First-principles data

formula & symmetry & case & functional & remark & result & observed \\
\hline
B1 LaSe & - & - & SevenNet-l3i5 (machine-learned potential) & - & bulk modulus B0 75 GPa & bulk modulus = 74 GPa \\
rhombohedral perovskite CsGeCl3 & - & -1.5% biaxial strain in the (0001) plane & SevenNet-l3i5 (machine-learned potential) & - & total energy per atom referenced to zero strain 0.820 meV/atom; ⟨σ∥⟩ (tension positive) -0.257 GPa & - \\
GaAlNP & Pmm2, no. 25 & -1.5% uniaxial strain along [100] & PET-OMAD-S (machine-learned potential) & - & total energy per atom referenced to zero strain 1.807 meV/atom; axial stress under uniaxial loading (tensile positive) -2.426 GPa & - \\
Ta3Nb2VN6 & P-6, no. 174 & - & RPBE & - & near-Fermi-level density of states (DOS, window half-width ≈ 0.4 eV) 0.168 states/eV per atom & - \\
NaNdS2 & R-3m & +0.5% biaxial strain in the (0001) plane & DFT (PBE) & - & maximum local spin moment 3.020 μB; total energy per atom referenced to zero strain 0.373 meV/atom; ⟨σ∥⟩ (tension positive) 0.485 GPa & - \\
IrRuNi2Si4 & Pm & - & DFT (PBEsol) & - & average volume per atom 12.8 Å^3/atom & - \\
Co2RuCu & P-6m2 & - & DFT (PBE) & - & average volume per atom 12.0 Å^3/atom & - \\
Ca4SnPbO8 & P2/m, no. 10 & -2% biaxial strain in the (100) plane & r2SCAN meta-GGA & - & effective mass of electrons 0.45 m0 & - \\
Pd2GeSi & P21/m & - & SevenNet-0 (machine-learned potential) & - & formation energy -0.51 eV/atom & - \\
CdIn2SnO6 & P-6m2 & - & DFT (PBE) & - & density 6.407 g/cm³; average nearest-neighbor distance ⟨dNN⟩ 2.101 Å; unit-cell parameter a 3.603 Å; c-axis length 12.84 Å; average of the 5 shortest interatomic distances from the Cd site 2.238 Å & - \\
zinc blende CdTe & F-43m, no. 216 & -1.2% uniaxial strain along [111] & DFT-LDA & - & computed min. direct gap 0.371 eV & unstrained CdTe (F-43m): band gap = 1.44 eV \\
Sn2CGe & R3m, no. 160 & - & DFT-LDA & - & average volume per atom 21.8 Å^3/atom & - \\
Sb & Pm-3m & - & DFT-LDA & - & near-Fermi-level density of states (DOS, window half-width ≈ 0.2 eV) 0.491 states/eV per atom; ⟨vF⟩ 15.79 10⁵ m/s & - \\
WMo3N4 & P6_3mc, no. 186 & +2% biaxial strain in the (0001) plane & r2SCAN meta-GGA & - & unit-cell parameter a 5.842 Å; c-axis length 5.592 Å; density 10.60 g/cm³; average nearest-neighbor distance ⟨dNN⟩ 2.146 Å; shortest Mo–neighbor distance in the first coordination shell 2.173 Å; first-shell Mo bond distance (max.) 2.245 Å & - \\
Cd7S4Se3 & R3m, no. 160 & - & r2SCAN meta-GGA & - & hole effective mass mh* harmonically averaged over directions 0.376 m0 & - \\
Zr3WRu2Si3 & Amm2 & +1.5% biaxial strain in the (001) plane & PW91 & - & near-Fermi-level density of states (DOS, window half-width ≈ 0.2 eV) 0.411 states/eV per atom & - \\
high-temperature clinoenstatite (MgSiO3) & - & +2% uniaxial strain along [001] & DFT (PBE) & - & computed min. direct gap 4.623 eV & unstrained MgSiO3 (enstatite, Pbca): band gap = 8.8 eV (300 K, normal-incidence specular reflectance) \\
Cd6S5Te & P3m1, no. 156 & - & DFT (PBEsol) & - & average volume per atom 26.2 Å^3/atom & - \\
Ta2MoOs & Fm-3m, no. 225 & +3% biaxial strain in the (001) plane, other dimensions held & DFT (PBE) & - & near-Fermi-level density of states (DOS, window half-width ≈ 0.2 eV) 0.276 states/eV per atom; ⟨vF⟩ 4.760 10⁵ m/s; total energy per atom referenced to zero strain 54.77 meV/atom; ⟨σ∥⟩ (tension positive) 16.79 GPa & - \\
CrZrN2Cl & F222, no. 22 & on the lattice of VZrN2Cl & DFT (PBEsol) & doubtful & near-Fermi-level density of states (DOS, window half-width ≈ 0.4 eV) 0.527 states/eV per atom & - \\
HfTi2VO8 & P2, no. 3 & +1% uniaxial strain along [010] & PET-OMat-S (machine-learned potential) & - & total energy per atom referenced to zero strain 0.545 meV/atom; axial stress under uniaxial loading (tensile positive) 1.443 GPa & - \\
ζ′-Ag2Ga & - & at 1.5 GPa & PBE+D3(BJ) & doubtful & DOS at the Fermi level 0.344 states/eV per atom & - \\
zinc-blende GaAs & F-43m & +2% uniaxial strain along [111], other dimensions held & DFT (PBEsol) & - & wavenumber of the lowest-lying optical phonon at the Brillouin zone centre (negative if imaginary) 252.7 cm^-1 & - \\
Nb2BO & R-3m, no. 166 & - & MACE-MPA-0 (machine-learned potential) & - & C44 89.10 GPa; VRH Poisson's ratio 0.344; polycrystalline longitudinal elastic wave velocity vl 6.798 km/s; isotropic aggregate VS 3.311 km/s; elastic Debye temperature θD 486.6 K & - \\
IrCo & R-3m & - & DFT (PBE) & - & near-Fermi-level density of states (DOS, window half-width ≈ 0.4 eV) 1.240 states/eV per atom; maximum local spin moment 1.605 μB & - \\
CeLaZn4 & Imm2, no. 44 & -1.5% biaxial strain in the (001) plane & MACE-MPA-0 (machine-learned potential) & - & average volume per atom 21.7 Å^3/atom & - \\
arsenopyrite-type RuSbS & - & -0.75% uniaxial strain along [010] & GLLB-SC & doubtful & hole effective mass mh* harmonically averaged over directions 0.645 m0 & - \\
Ba3SrZr2O8 & Amm2, no. 38 & - & r2SCAN meta-GGA & - & first-shell Ba bond distance (max.) 2.961 Å & - \\
GaB3SbP3 & R3m, no. 160 & - & PET-OMat-S (machine-learned potential) & - & average volume per atom 15.4 Å^3/atom & - \\
GeSb2STe3 & - & 2D slab, +3% uniaxial strain in its plane, at right angles to a shortest lattice vector, other dimensions held & HSE03 & doubtful & ionisation energy 5.44 eV & - \\
YAl3N4 & R-3m, no. 166 & on the lattice of YSc3N4 & DFT (PBEsol) & - & computed min. direct gap 1.429 eV & - \\
h-BN & - & - & rev-vdW-DF2 & - & effective mass of electrons 0.52 m0 & - \\